Band gap, by material and method

monoclinic NiP2. Calculations give 0.23 eV with DFT (PBEsol), 0.24 eV with DFT (LDA), 1.21 eV with hybrid DFT (HSE06), 0.34 eV with DFT (PBE), 0.53 eV with mBJ, 0.47 eV with r2SCAN-L, 1.07 eV with PBEsol-1/2, on the r2SCAN structure and 0.33 eV with vdW-DF3-opt2. In the lab it is 0.5 eV (monoclinic, polycrystal, thermal gap, extrapolated to 0 K, resistivity versus temperature) and 0.73 eV (optical gap, 300 K, direct).

Hg3Te2Br2 (I213). Calculations give 2.06 eV with r2SCAN+D4, 2.55 eV with hybrid DFT (HSE06), 2.54 eV with HSE06+D3, 1.93 eV with r2SCAN+rVV10, 2.16 eV with DFT (r2SCAN), 3.20 eV with GW (G0W0 from HSE06), 2.94 eV with DD-RSH-CAM with spin-orbit coupling and 1.74 eV with DFT (PBE). Measurements give 2.7 eV (cubic) and 2.5 eV.

LaPt2Si2 (P4/nmm). Calculations give 0.00 eV with r2SCAN+SOC, 0.00 eV with optB88-vdW+U, 0.00 eV with DFT (r2SCAN), 0.00 eV with DFT (PBE), 0.00 eV with WC, 0.00 eV with DFT (PBEsol) and 0.00 eV with r2SCAN+rVV10. Experiment gives 0 eV (a metal, no gap).

La3GaOS5 (Pnma). Calculations give 2.37 eV with DD-r2SCANH with spin-orbit coupling, 1.50 eV with DFT (r2SCAN), 2.01 eV with hybrid DFT (HSE06) and 1.85 eV with HSEsol. Experiment gives 2.3 eV (diffuse reflectance).

LaPtSi (I41md). Calculations give 0.00 eV with HSEsol, 0.00 eV with DFT (PBEsol), 0.00 eV with r2SCAN+rVV10, 0.00 eV with DFT (PBE), 0.00 eV with DFT (r2SCAN), 0.00 eV with r2SCAN+SOC, 0.00 eV with DFT (LDA) and 0.00 eV with hybrid DFT (HSE06). In the lab it is 0 eV (tI12, a metal, no gap).

YAl2 (Fd-3m). Calculations give 0.00 eV with MS2, 0.00 eV with DFT (PBEsol), 0.00 eV with DFT (r2SCAN), 0.00 eV with DFT (LDA), 0.00 eV with PBEsol+SOC, 0.00 eV with hybrid DFT (HSE06), 0.00 eV with MS1 and 0.00 eV with DFT (PBE). Measurements give 0 eV (a metal, no gap).

trirutile CoSb2O6. Calculations give 0.00 eV with DFT (PBEsol), 2.74 eV with PBE0, 0.00 eV with DFT (PBE), 0.12 eV with r2SCAN+rVV10, corrected for spin-orbit coupling, 0.11 eV with DFT (r2SCAN), 0.00 eV with DFT (LDA), 1.18 eV with r2SCAN+U and 1.87 eV with hybrid DFT (HSE06). Experiment gives 1.82 eV (optical gap, powder, UV-visible spectroscopy).

LaRhIn5 (P4/mmm). Calculations give 0.00 eV with DFT (PBEsol), 0.00 eV with DFT (r2SCAN), 0.00 eV with hybrid DFT (HSE06), 0.00 eV with HISS+SOC, 0.00 eV with WC, 0.00 eV with DFT (PBE), 0.00 eV with DFT (LDA) and 0.00 eV with SCAN. Experiment gives 0 eV (a metal, no gap).

PbCO3 (Pnma). Calculations give 3.04 eV with DFT (PBEsol), 3.15 eV with DFT (PBE), 3.40 eV with SCAN, 2.94 eV with DFT (LDA) and 5.07 eV with PBE0@PBE. Experiment gives 4.4 eV.

Li2Ga2GeS6 (Fdd2). Calculations give 2.96 eV with r2SCAN+rVV10, 3.74 eV with hybrid DFT (HSE06), 4.61 eV with DD-RSH-CAM with spin-orbit coupling, 3.00 eV with DFT (r2SCAN) and 4.36 eV with DD-r2SCANH with spin-orbit coupling. Experiment gives 3.36 eV (orthorhombic, approximate value), 3.51 eV (orthorhombic, 300 K) and 3.65 eV.

α-NbO2. Calculations give 1.50 eV with hybrid DFT (HSE06), 2.20 eV with PBE0, 0.34 eV with DFT (LDA), 0.86 eV with mBEEF, 0.40 eV with DFT (PBEsol), 0.71 eV with DFT (r2SCAN), 0.45 eV with DFT (PBE) and 1.78 eV with GW (G0W0 from HSE06). In the lab it is 0.88 eV.

CoCl2 (R-3m). Calculations give 0.39 eV with DFT (PBE). Experiment gives 3.35 eV (optical gap, single crystal, charge-transfer absorption edge).

mitrofanovite Pt3Te4 (R-3m). Calculations give 0.00 eV with MS-B86bl, 0.00 eV with DFT (LDA), 0.00 eV with r2SCAN+D4, 0.00 eV with DFT (r2SCAN), 0.00 eV with DFT (PBE), 0.00 eV with HSE12s, 0.00 eV with hybrid DFT (HSE06) and 0.00 eV with DFT (PBEsol). Experiment gives 0 eV (trigonal layered mitrofanovite, metallic, no gap).

Li2In2SiS6 (Cc). Calculations give 3.45 eV with PBEsol-1/2, on the r2SCAN structure, 2.19 eV with revPBE+D3, 1.99 eV with DFT (LDA), 2.85 eV with LAK, 2.65 eV with DFT (r2SCAN), 2.23 eV with AM05, 3.26 eV with HSE06 with spin-orbit coupling, on the r2SCAN structure and 4.00 eV with PBE0. In the lab it is 3.61 eV (powder).

chalcopyrite CuAlTe2. Calculations give 2.47 eV with mTASK, on the r2SCAN+rVV10 structure, 2.37 eV with DD-RSH-CAM with spin-orbit coupling, 1.74 eV with r2SCAN+D3, 2.83 eV with PBE0, 2.20 eV with DD-r2SCANH with spin-orbit coupling, on the r2SCAN+rVV10 structure, 1.83 eV with LAK, on the r2SCAN+rVV10 structure, 2.21 eV with hybrid DFT (HSE06) and 1.65 eV with DFT (r2SCAN). Experiment gives 2.06 eV (approximate).

Ag2S (P21/c). Calculations give 0.57 eV with DFT (LDA) and 0.77 eV with DFT (PBEsol). Experiment gives 0.9 eV (monoclinic phase I (distorted anti-PbCl2 type), synchrotron IR transmission) and 1.0 eV (low-temperature monoclinic, 298 K).